DFT results

| Compound | Space group | System | Method | Remark | Largest atomic spin magnetic moment [μB] | experiment |
|---|---|---|---|---|---|---|
| WNb$_2$VO$_8$ | Pm | - | HSE | - | 1.470 | - |
| RbVBr$_3$ | P6$_3$/mmc | - | GGA-PBEsol | doubtful: the run may have ended in a false, metastable or unconverged electronic or spin state | 2.176 | ordered moment = 1.5 μB (hexagonal, for V, extrapolated to 0 K) |
| AuCrF$_4$ | P2$_1$/m | - | r²SCAN | - | 2.960 | - |
| NaNdO$_2$ | I4$_1$/amd | - | HSEsol | not the ground state | 2.829 | - |
| CrVO$_4$ | Cmcm | in the unit cell of CrPO$_4$ | GGA-PBEsol | - | 2.644 | unstrained CrVO4 (CrVO4 type, Cmcm): ordered moment = 2.1 μB (for Cr, neutron diffraction) |
| Li$_3$Cr$_2$FeO$_6$ | C2/m | - | r²SCAN | - | 4.080 | - |
| Li7Mn4RhO12 | C2 | - | GGA-PBEsol | - | 3.084 | - |
| CeB6 | Pm-3m | - | LDA | - | 0.578 | ordered moment = 0.7 μB (CaB6 type, for Ce, 1.3 K) |
| CaCo$_2$Si$_4$O$_{12}$ | C2 | - | GGA-PBEsol | doubtful: differences from other cells or methods may come from unequal k-meshes, smearings or other settings | 2.842 | - |
| rhombohedral CrBr$_3$ | - | - | PBE0 | - | 3.105 | ordered moment = 2.83 μB (rhombohedral BiI3 type, for Cr, polarized neutron diffraction) |
| CdMn$_3$Se$_4$ | P3m1 | +0.8% (0001) biaxial strain | PBE0 | - | 4.545 | - |
| NaCrP$_2$S$_7$ | C2 | +2.4% (001) biaxial strain | rSCAN | - | 2.881 | - |